Calculated properties

HSE06 predicts that EuMg$_2$La (No. 225) has a density of states within about 0.2 eV of the Fermi energy of 0.681 states/eV per atom, a spin polarisation near the Fermi level of 8.38 % and a highest spin moment of any atom of 6.754 μ_B.
r2SCAN gives Sc$_4$SnSe$_3$ (No. 65) (-1.5% biaxial strain in the (010) plane) an a-axis length of 7.805 angstrom, a b lattice parameter of 11.22 angstrom, a unit-cell parameter c of 3.864 angstrom, a mass density of 5.254 g cm⁻³, a mean distance to the closest neighbouring atom of 2.734 angstrom and a minimum first-shell coordination distance d$_{min}$ of Sc of 2.699 angstrom.
PET-OMat-S (machine-learned potential) gives InCoF$_6$ (No. 148) a lowest optical-branch frequency at the BZ center (negative for an imaginary mode) of -146.8 cm-1.
r2SCAN predicts that UFe3B2 (P6/mmm, No. 191) (+3% equibiaxial strain in (0001)) (remark: without LO-TO splitting) has a highest Γ-point phonon frequency of 662 cm-1.
HISS gives Zr3SnN (Cmcm) a calculated E$_{gap}$ of 0.0 eV.
PBEsol predicts that KNi$_2$IO$_6$ (No. 146) (remark: not the ground state; doubtful: the run may have ended in a false, metastable or unconverged electronic or spin state) has a mass density of 5.299 g cm⁻³, an a-axis length of 5.305 angstrom and a unit-cell parameter c of 14.63 angstrom.
r2SCAN+rVV10 gives Sn$_2$Zr$_2$S$_7$Se (No. 156) a CBM effective mass of 0.68 mₑ.
PET-MAD-S 1.6 (machine-learned potential) gives In4Ga4SeSTe6 (Pm) an E$_f$ of -0.3 eV per atom.
PBEsol+DMFT predicts that Mg$_2$PdO$_3$ (No. 71) has a largest local d moment surviving at long times in the paramagnet of 1.621 μ_B and a largest equal-time local magnetic moment of any d shell of 1.711 μ_B.
MACE-MPA-0+D3(BJ) (machine-learned potential) gives Lu$_3$NbO$_7$ (No. 62) a V/N of 13 Å3/atom.
r2SCAN gives CrPt$_9$Cu$_2$ (No. 123) a calculated E$_{gap}$ of 0.0 eV.
r2SCAN+D3(BJ) gives SbGaSe$_2$Te (No. 160) (at 8 GPa) a V/N of 23 Å3/atom.
HISS gives Ru$_4$CuGa$_5$ (No. 123) a density of states within about 0.2 eV of the Fermi energy of 0.279 states/eV per atom.
BEEF-vdW predicts that MgBeZn$_2$Se$_4$ (No. 121) has an E$_f$ of -0.9 eV per atom.
rVV10 gives hexaiodobenzene (C$_6$I$_6$) (-1.5% biaxial strain in the (001) plane) a V/N of 24 Å3/atom. When unstrained C6I6 (P21/c) is measured, the volume is 25.07 Å³/atom (100 K, diffraction).
r2SCAN+rVV10 predicts that NbCr$_2$Se$_5$S (No. 8) has a density of states within about 0.2 eV of the Fermi energy of 0.308 states/eV per atom, a spin polarisation near the Fermi level of 39.54 % and a highest spin moment of any atom of 2.885 μ_B.
PET-MAD-S 1.6 (machine-learned potential) predicts that TiPd$_2$Au$_4$ (No. 12) has a V/N of 16 Å3/atom.
PBEsol predicts that LaSb$_2$ (No. 65) has a density of states within about 0.2 eV of the Fermi energy of 0.546 states/eV per atom.
PBEsol gives Pd$_6$S (No. 166) (remark: without LO-TO splitting) a highest Γ-point phonon frequency of 243 cm-1.
HSE06 predicts that WO$_3$ (No. 221) (at 20 GPa) has a V/N of 13 Å3/atom. As measured, WO3 (P21/c) at ambient pressure has a volume of 13.22 Å³/atom (diffraction).
HSE06 gives Ti3Nb2V2 (C2/m) a calculated E$_{gap}$ of 0.0 eV.
PBEsol+DMFT gives Hf3Ru4Sb (R-3m) a largest local d moment surviving at long times in the paramagnet of 0.186 μ_B, a largest equal-time local magnetic moment of any d shell of 1.463 μ_B and a m*/m$_{band}$ of 1.184.
PBEsol predicts that Zr$_2$MoGe$_2$ (No. 127) (+3% biaxial strain in the (100) plane) (remark: doubtful: the k-mesh, or the interpolation on it, may be too coarse) has a density of states within about 0.2 eV of the Fermi energy of 0.335 states/eV per atom.
HSE06 predicts that ScPtCuGa (No. 216) has a calculated E$_{gap}$ of 0.0 eV.